Computed values

formula  space group  case  method  remark  result  experiment
CaMgC4  Cm  (010) surface, 5.5 Å film  HSE06@PBE  -  calculated direct band gap 3.678 eV  -
trigonal HfZr₂CN₂  P3̄m1, no. 164  (101̄0)-oriented surface, 11.2 Å film  DFT (PBE)  -  calculated energy gap 0.00 eV  -
CuPt-ordered GaP₀.₅As₀.₅  R3m, no. 160  Cd_Ga center (next to 3 As and 1 P), 1 in 14  PET-OMAD-S+D3(BJ) (machine-learned potential)  -  ΔE_sub 1.34 eV  -
hexagonal NbMo₃S₈  P6̄m2, no. 187  -  PBE+D3(BJ)  doubtful  near-Fermi-level density of states (DOS, window half-width ≈ 0.4 eV) 0.187 states/eV per atom  -
beta-gallium(II) sulfide  -  freestanding sheet, 4 layers  PBE+D3(BJ)  -  avg. NN distance rNN 2.355 Å; vertical height h between the lowest and highest atoms 27.83 Å; mean interlayer distance 7.720 Å  -
LiCl  Immm  under +1.5% of biaxial strain in the (110) plane  hybrid DFT (HSE06)  -  calculated maximum gap around the Fermi energy 7.794 eV; calculated energy of the lowest unoccupied state relative to the highest occupied state 7.794 eV  unstrained LiCl (Fm-3m): band gap 9.4 eV
orthorhombic InAl₂P₂As  Imm2, no. 44  (100)-oriented surface, 8.0 Å film  DFT-LDA  -  electron affinity 4.45 eV  -
orthorhombic HfNbO₄  Pmmn, no. 59  (010)-oriented surface, 7.2 Å film  DFT-LDA  doubtful: it includes the strain energy of another functional's geometry  surface energy σ 1.19 J m⁻²  -
MgZnO2  R-3m  Cu substituting for Zn, 1 in 7  revPBE  -  net μ_spin per cell 1 μB; largest atomic spin magnetic moment 0.591 μB  -
monoclinic ordered Sc₀.₅Al₀.₅N  C2/m, no. 12  (010)-oriented surface, 7.6 Å film  revPBE  -  calculated direct band gap 0.804 eV  -
Co  Fm-3m  C substituting for Co, 1 in 27  DFT (PBE)  -  unit-cell parameter a 3.521 Å; average distance from the dopant site to its 12 nearest neighbors 2.563 Å; relative change in volume per atom 0.481 %  -
cubic ordered Mg₀.₅Zn₀.₅Rh₂O₄  F4̄3m, no. 216  Mg_Rh⁰ center, 28-atom cell, from the pure elements  LAK  doubtful: it includes the strain energy of another functional's geometry  formation energy E_f -3.92 eV  -
monoclinic GeSi₂N₄  Cc, no. 9  Vac_N⁰ center (site 1 of 4), 28-atom cell  HSE06@PBE  -  calculated maximum gap around the Fermi energy 1.546 eV; calculated energy of the lowest unoccupied state relative to the highest occupied state 0.959 eV; net μ_spin per cell 0.999 μB; largest atomic spin magnetic moment 0.206 μB  -
Al5Sb4Bi  I-4m2  Te substituting for Bi, 1 in 5  DFT (PBE)  -  unit-cell parameter a 4.434 Å; unit cell dimension c 31.44 Å; average distance from the dopant site to its 4 nearest neighbors 2.791 Å; relative change in volume per atom 0.585 %  -
rhombohedral SnBiSbTe₄  R3m, no. 160  -  r2SCAN+rVV10  -  heat of formation -0.22 eV atom⁻¹  -
alpha-zirconium  -  (112̄0)-oriented surface, 8.0 Å film  DFT (PBEsol)  -  surface energy σ 1.84 J m⁻²  Zr (α (hcp), P63/mmc): mean surface energy 1.9 J/m²
tetragonal Cs₂SnBr₂I₄  I4/mmm, no. 139  (101)-oriented surface, 20.5 Å film  revPBE  -  IP 5.61 eV  -
marcasite FeS2  Pnnm  (010) surface, 13.5 Å film  PET-OMAD-S (machine-learned potential)  -  surface energy σ 1.40 J m⁻²  -
rhombohedral SnZnSe₂  R3m, no. 160  freestanding sheet, 2 layers  DFT-LDA  doubtful  electron affinity 5.94 eV  -
monoclinic InGa₂Al₃N₆  Cm, no. 8  Vac_N⁰ center (site 2 of 6), 36-atom cell, from the pure elements  r2SCAN+D3(BJ)  doubtful: it includes the strain energy of another functional's geometry  formation energy E_f 5.10 eV  -
Ta2Nb2As4SbP3  Cm  -  PET-OMat-S (machine-learned potential)  -  heat of formation -0.46 eV atom⁻¹  -
rhombohedral Mg₂TiGeO₆  R3, no. 146  -  DFT (r2SCAN)  doubtful: it includes the strain energy of another functional's geometry  MgGeO₃–MgTiO₃ mixing energy (R32 endmembers as reference) 4.257 meV per atom  -
NaNO2  Imm2  -  DFT (PBE)  -  unit-cell parameter a 3.641 Å; cell length b 5.475 Å; unit cell dimension c 5.608 Å; ρ 2.050 g/cm3; avg. NN distance rNN 1.583 Å; average distance between Na and its 7 nearest neighbours 2.539 Å  a = 3.502, b = 5.379, c = 5.521 Å (30 K, diffraction, on the paper's own axes), density 2.157 g/cm³ (given as specific gravity)
tetragonal ScAu₂  I4/mmm, no. 139  -  MACE-MPA-0 (machine-learned potential)  -  atomic volume 18.8 Å³/atom  -